First-principles data

The (11-20) surface of Cs2HF [R-3m] (8.8 Å film) was studied in HSE06@PBE, where its electron affinity equals 0.7 eV.
Within RPBE+U, the (11-20) surface of 9R-ZnS [R3m] (3.8 Å film) (remark: doubtful: it includes the strain energy of another functional's geometry) is found to have a surface energy of 0.2 J/m².
V3Al3Bi2Sb [C2] was studied in AM05, where its net moment equals 0.1 μB per atom.
Within PBEsol+U, O6Pb2TiZr [Pmm2, no. 25] is found to have a calculated widest gap near the Fermi level of 2.304 eV and a calculated gap between filled and empty levels of 2.304 eV.
An ultrathin sheet of MnSSe [P2/m, no. 10] (1 layer) was studied in rev-vdW-DF2, where its density of states within about 0.2 eV of the Fermi level equals 0.427 states/eV per atom, its spin polarisation near the Fermi level equals -43.38 % and its largest spin moment on one atom equals 2.693 μB.
Within PW91, the (11-20) surface of Ge3Si2C3 [P3m1] (6.6 Å film) is found to have a work function of 4.4 eV.
A (10-10) slab of GaN2Sc [R-3m, no. 166] (5.4 Å film) was studied in hybrid DFT (HSE06), where its calculated smallest direct gap equals 1.785 eV.
A (11-20) slab of Al2AsP [P3m1, no. 156] (7.9 Å film) was studied in DFT (PBE), where its ionization potential equals 5.7 eV.
Within RPBE+D3, a (110) slab of rock-salt MgO (7.4 Å film) (remark: doubtful: it includes the strain energy of another functional's geometry) is found to have a surface energy of 2.8 J/m². Experimentally, MgO (Fm-3m) has a surface energy of 1.2 J/m² (experimental).
A (11-20) slab of C2HfZr [R-3m, no. 166] (5.0 Å film) was studied in DFT-LDA (remark: doubtful: it includes the strain energy of another functional's geometry), where its surface energy equals 4.0 J/m².
Within DFT (PBE), As3Ga4P [P-43m, no. 215] is found to have a shear modulus (Hill average) of 43.15 GPa, a Young's modulus (Hill average) of 105.9 GPa, an energy of mixing from GaAs and GaP in the F-43m structure of 6.841 meV/atom, a Poisson's ratio (Hill average) of 0.227, a Vickers hardness (empirical estimate) of 6.515 GPa and a longitudinal speed of sound in a polycrystal of 5.030 km/s.
A (110) slab of zinc-blende CdO (10.8 Å film) was studied in PET-OMAD-S (machine-learned potential), where its surface energy equals 0.8 J/m². Experimentally, CdO (Fm-3m) has a mean surface energy of 0.5 J/m² (rough surface enthalpy from heat of dissolution of powder, heat of solution calorimetry).
Within DFT (PBE), the (001) surface of WPdSi [Pnma] (14.9 Å film) is found to have a density of states within about 0.2 eV of the Fermi level of 0.526 states/eV per atom.
Within DFT (PBEsol), rock-salt CaTe is found to have a volume of 31 Å³ per atom. In the lab, it shows a volume of 31.93 Å³/atom (diffraction).
Within hybrid DFT (HSE06), the (11-20) surface of In2GaAs3 [P3m1] (8.4 Å film) is found to have an ionization potential of 5.3 eV.
Zr substituting for Lu in LuCu5 [I-4m2] (under -2% of biaxial strain in the (001) plane, 1 in 4) was studied in DFT (PBEsol), where its lattice constant a equals 4.776 Å, its lattice constant c equals 6.951 Å, its mean distance from the doped site to its 16 nearest neighbours equals 2.838 Å and its change in volume per atom equals -0.604 %.